Calculated properties

DFT-PBEsol gives the (10-10) surface of Zr2Fe3Si (P6_3/mmc) (12.8 Å film) an average DOS within approximately ±0.2 eV of the Fermi level of 0.769 states/eV per atom, a spin polarisation of the electronic states near the Fermi level of -16.47 % and a highest spin moment of any atom of 2.135 μB.
DFT-PBEsol gives the (110) surface of MoMn2Ga (Fm-3m) (8.2 Å film) a magnetization M of 0.6 μ_B/atom.
DFT-HSE06 predicts that the (101) surface of Ga2Te5 (I4/m) (20.6 Å film) has a theoretical bandgap of 1.5 eV. Measurements on Ga2Te5 (I4/m) find a smallest direct gap of 1.36 eV (film, optical absorption corrected for scattering).
WC predicts that the (110) surface of Ti2TaSn (P4/mmm) (9.6 Å film) has a theoretical bandgap of 0.0 eV.